First-principles data

As measured, AuCu3 (Pm-3m) has a = 3.74 Å (diffraction). With vdW-DF2, we obtain for L12 AuCu3 a unit-cell parameter a of 3.923 Å. As measured, GaMo4S8 (F-43m) has a = 9.73 Å (single crystal, X-ray diffraction). Calculations on lacunar spinel GaMo4S8 [F-43m] with vdW-DF3-opt2 yield a unit-cell parameter a of 9.735 Å. Measurements on Ag2Sc (I4/mmm) find a = 3.519, c = 8.992 Å (MoSi2 type). With rVV10, we obtain for tetragonal Ag2Sc [I4/mmm] a unit-cell parameter a of 3.577 Å and a cell parameter along the c axis of 9.008 Å. In the lab, Hf5Sn3 (P63/mcm) shows a = 8.366, c = 5.708 Å (powder X-ray diffraction). With optB86b-vdW, we obtain for hexagonal Hf5Sn3 [P63/mcm] a unit-cell parameter a of 8.382 Å and a cell parameter along the c axis of 5.678 Å. Experiment gives AgTe (Pnma) a = 20.1, b = 8.882, c = 4.614 Å (diffraction, on the paper's own axes). Calculations on empressite (AgTe) with r²SCAN+D4 yield a unit-cell parameter a of 19.930 Å, a cell parameter along the b axis of 8.943 Å and a cell parameter along the c axis of 4.690 Å. Experiment gives UB4 (P4/mbm) a = 7.08, c = 3.978 Å (ThB4 type, X-ray diffraction). With B3LYP, we obtain for tetragonal uranium tetraboride [P4/mbm] a unit-cell parameter a of 7.162 Å and a cell parameter along the c axis of 4.054 Å. Experimentally, FeI2 (P-3m1) has a = 4.03, c = 6.75 Å (CdI2 type, 298 K). Calculations on FeI2 [P-3m1] with r²SCAN+rVV10 yield a unit-cell parameter a of 4.034 Å and a cell parameter along the c axis of 6.744 Å. When EuGe3Ir (I4mm) is measured, a = 4.43, c = 10.041 Å (tetragonal BaNiSn3-type, powder XRD). With r²SCAN+D4, we obtain for tetragonal EuGe3Ir [I4mm] a unit-cell parameter a of 4.409 Å and a cell parameter along the c axis of 10.023 Å.